Simulation summary

crystal  space group  system  functional  remark  result  observed
RhPtCu6  P-6m2  -  PBEsol  -  DOS within ~0.2 eV of EF 0.565 states/eV per atom  -
Zr2Ti2CN3  #160  -  PET-OMAD-S (machine-learned potential)  -  elastic constant C44 176.6 GPa; polycrystalline Poisson's ratio ν (Hill average) 0.242; polycrystalline longitudinal sound velocity 8.245 km/s; polycrystalline shear wave velocity 4.812 km/s; Debye temperature (elastic) 720.2 K  -
WO3  #113  -  PBE  doubtful: it includes the strain energy of another functional's geometry  E_form -2.15 eV/atom  WO3 (P21/c): formation enthalpy = -842.9 kJ/mol
InS  -  2D slab  HSE06  -  VBM depth below vacuum 6.89 eV  -
Hf5TiN6  #10  -  r2SCAN  -  calculated Eg 0.00 eV  -
WAsBr  -  2D slab, in-plane strain: +1%, biaxial  PET-OMAD-S (machine-learned potential)  -  E_strain 1.965 meV atom⁻¹; average in-plane stress σ2D (+ tensile, − compressive) 1.011 N/m  -
YGaPSb  #25  -  PBEsol  -  D_calc 4.486 g/cm³; mean nearest-neighbour distance 2.534 Å; lattice parameter along the a axis 3.968 Å; lattice parameter b 4.357 Å; cell parameter along the c axis 6.667 Å; average distance from the Y site to its 4 nearest neighbors 2.833 Å  -
MgAg2  #63  at 12 GPa  EAM (force field)  -  softest optical mode frequency at q = 0 (negative if unstable) 90.42 cm⁻¹  -